| Compound | Symmetry | System | Method | Remark | Result | expt. |
|---|---|---|---|---|---|---|
| tetragonal BaTiO₃ | - | - | HSE | - | calculated widest gap in the density of states around E_F 3.321 eV; calculated energy separation between the highest filled and lowest empty states 3.321 eV | band gap = 3.2 eV (tetragonal, approximate) |
| triclinic Ag₂VAsO₆ | P-1, No. 2 | Cd_Ag (3-fold site), 1 in 8 | HSE | - | calculated widest gap in the density of states around E_F 1.206 eV; calculated energy separation between the highest filled and lowest empty states 0.925 eV; net μ_spin per cell 1 Bohr magnetons; max. atomic spin moment m_s 0.717 Bohr magnetons | - |
| Ca6ZrSe8 | Fm-3m | - | CAM-B3LYP | - | calculated widest gap in the density of states around E_F 5.271 eV; calculated energy separation between the highest filled and lowest empty states 5.271 eV | - |
| monoclinic K₂Li₂PbO₄ | C2/m, No. 12 | - | SCAN+rVV10 | - | calculated widest gap in the density of states around E_F 2.074 eV; calculated energy separation between the highest filled and lowest empty states 2.074 eV | - |
| monoclinic CdMg₄ZnO₆ | Cm, No. 8 | - | LAK | - | calculated widest gap in the density of states around E_F 2.588 eV; calculated energy separation between the highest filled and lowest empty states 2.588 eV | - |
| monoclinic As₂S₅ | C2/c, No. 15 | I_S (site 2 of 3), 1 in 20 | r²SCAN+D3(BJ)-ATM | - | calculated widest gap in the density of states around E_F 1.109 eV; calculated energy separation between the highest filled and lowest empty states 0.154 eV | undoped As2S5 (amorphous): optical gap = 2.2 eV (optical absorption edge) |
| monoclinic InGa₂Al₅As₈ | Cm, No. 8 | B_Al (site 1 of 5), 1 in 10 | B3LYP+SOC | - | calculated widest gap in the density of states around E_F 1.776 eV; calculated energy separation between the highest filled and lowest empty states 1.776 eV | - |
| trigonal KNiAu₃C₆N₆ | P312, No. 149 | - | DD-r²SCANH | - | calculated widest gap in the density of states around E_F 3.881 eV; calculated energy separation between the highest filled and lowest empty states 3.881 eV; max. atomic spin moment m_s 1.762 Bohr magnetons | - |
| Li2O | Fm-3m | Hg substituting for Li, 1 in 32 | HSE | - | calculated widest gap in the density of states around E_F 2.720 eV; calculated energy separation between the highest filled and lowest empty states 1.341 eV; net μ_spin per cell 1 Bohr magnetons; max. atomic spin moment m_s 0.159 Bohr magnetons | undoped Li2O (Fm-3m): band gap = 8.0 eV (single crystal) |
| HfS3 | P21/m | Li substituting for Hf, 1 in 8 | rVV10 | - | calculated widest gap in the density of states around E_F 0.783 eV; calculated energy separation between the highest filled and lowest empty states 0.000 eV | undoped HfS3 (ZrSe3 type, P21/m): optical gap = 2.8 eV (optical absorption) |
| trigonal SrBi₂O₆ | P-31m, No. 162 | S_O, 1 in 18 | DD-r²SCANH | - | calculated widest gap in the density of states around E_F 2.743 eV; calculated energy separation between the highest filled and lowest empty states 2.743 eV | undoped SrBi2O6 (P-31m): optical gap = 2.0 eV (diffuse reflectance) |
| tetragonal Ga₂Te₅ | I4/m, No. 87 | Co_Te (4-fold site), 1 in 20 | DD-r²SCANH | - | calculated widest gap in the density of states around E_F 1.220 eV; calculated energy separation between the highest filled and lowest empty states 1.220 eV; net μ_spin per cell 1 Bohr magnetons; max. atomic spin moment m_s 1.407 Bohr magnetons | Ga2Te5 (I4/m): smallest direct gap = 1.36 eV (film, optical absorption corrected for scattering) |
| orthorhombic CuAlSTe | I2₁2₁2₁, No. 24 | - | HSE | - | calculated widest gap in the density of states around E_F 1.796 eV; calculated energy separation between the highest filled and lowest empty states 1.796 eV | - |
| rhombohedral BiInMn₂O₆ | R3, No. 146 | Sn_Bi, 1 in 4 | HSE | - | calculated widest gap in the density of states around E_F 0.729 eV; calculated energy separation between the highest filled and lowest empty states 0.729 eV; net μ_spin per cell 33 Bohr magnetons; max. atomic spin moment m_s 4.442 Bohr magnetons | - |
| triclinic Sn₂Ge₄SeTe₅ | P1, No. 1 | - | HSE | - | calculated widest gap in the density of states around E_F 0.464 eV; calculated energy separation between the highest filled and lowest empty states 0.464 eV | - |
| Be3ZnTe4 | P-43m | As substituting for Te, 1 in 32 | PBEsol+D3(BJ) | - | calculated widest gap in the density of states around E_F 1.775 eV; calculated energy separation between the highest filled and lowest empty states 0.000 eV | - |
| monoclinic InGa₂Al₃Sb₆ | Cm, No. 8 | neutral Hᵢ, 36-atom cell | HSE | - | calculated widest gap in the density of states around E_F 0.841 eV; calculated energy separation between the highest filled and lowest empty states 0.000 eV | - |
| tetragonal MgGa₂GeN₄ | I-42m, No. 121 | S_N, 5% S | r²SCAN | - | calculated widest gap in the density of states around E_F 2.387 eV; calculated energy separation between the highest filled and lowest empty states 0.000 eV | - |
| CuGaBr4 | I-4 | neutral Ga vacancy, 30-atom cell | HSE | - | calculated widest gap in the density of states around E_F 2.375 eV; calculated energy separation between the highest filled and lowest empty states 0.438 eV; net μ_spin per cell 3 Bohr magnetons; max. atomic spin moment m_s 0.350 Bohr magnetons | - |
| tetragonal SnGeSi | I-4m2, No. 119 | As_Ge, 1 in 10 | r²SCAN+rVV10 | - | calculated widest gap in the density of states around E_F 0.207 eV; calculated energy separation between the highest filled and lowest empty states 0.000 eV | - |
| monoclinic MgSc₆HfO₁₂ | C2, No. 5 | neutral V_O (site 1 of 6), 40-atom cell | GGA-PBEsol | - | calculated widest gap in the density of states around E_F 2.725 eV; calculated energy separation between the highest filled and lowest empty states 1.083 eV | - |
| tetragonal BaCu₂O₂ | I4₁/amd, No. 141 | - | HSE | - | calculated widest gap in the density of states around E_F 2.618 eV; calculated energy separation between the highest filled and lowest empty states 2.618 eV | - |
| cubic Zn₄SSe₃ | P-43m, No. 215 | - | DD-r²SCANH | - | calculated widest gap in the density of states around E_F 2.939 eV; calculated energy separation between the highest filled and lowest empty states 2.939 eV | - |
| TlHfSe2Cl | P21/m | As substituting for Se (3-fold site), 1 in 16 | GGA-PBEsol | - | calculated widest gap in the density of states around E_F 0.620 eV; calculated energy separation between the highest filled and lowest empty states 0.000 eV | - |
| Sc2InAl3N6 | P-3m1 | B substituting for Al (site 2 of 2), 1 in 12 | r²SCAN+D3(BJ)-ATM | - | calculated widest gap in the density of states around E_F 0.807 eV; calculated energy separation between the highest filled and lowest empty states 0.807 eV | - |
| trigonal Hf₂S₃Se | P3m1, No. 156 | Ta_Hf (site 4 of 4), 1 in 12 | rVV10 | doubtful: the moment doesn't fit the electron count, so bands are partly filled on this k-mesh | calculated widest gap in the density of states around E_F 0.252 eV; calculated energy separation between the highest filled and lowest empty states 0.000 eV | - |
| monoclinic Cd₃Hg₂Te₅ | Cm, No. 8 | S_Te (next to 4 Cd), 1 in 15 | GW (G0W0@r²SCAN) | - | calculated widest gap in the density of states around E_F 0.545 eV; calculated energy separation between the highest filled and lowest empty states 0.545 eV | - |
| tetragonal InGaPAs | P-4m2, No. 115 | - | PBEsol+D3(BJ) | - | calculated widest gap in the density of states around E_F 0.339 eV; calculated energy separation between the highest filled and lowest empty states 0.339 eV | - |
| triclinic Y₃PO₃ | P-1, No. 2 | neutral V_O (site 3 of 3), 28-atom cell | HSE | - | calculated widest gap in the density of states around E_F 1.379 eV; calculated energy separation between the highest filled and lowest empty states 1.379 eV | - |
| CuMoO4 | Cmcm | neutral Mo vacancy, 36-atom cell | r²SCAN | - | calculated widest gap in the density of states around E_F 0.850 eV; calculated energy separation between the highest filled and lowest empty states 0.850 eV | - |
| Cu2CdSiS4 | Pmn21 | - | LDA | - | calculated widest gap in the density of states around E_F 0.966 eV; calculated energy separation between the highest filled and lowest empty states 0.966 eV | band gap = 2.45 eV (wurtz-stannite, 300 K, indirect) |
| Lu2Si2O7 | C2/m | Be substituting for Si, 1 in 6 | HSE | - | calculated widest gap in the density of states around E_F 3.871 eV; calculated energy separation between the highest filled and lowest empty states 2.114 eV; net μ_spin per cell 2 Bohr magnetons; max. atomic spin moment m_s 0.692 Bohr magnetons | undoped Lu2Si2O7 (C2/m): optical gap = 7.15 eV (10 K, exciton peak in synchrotron VUV luminescence excitation) |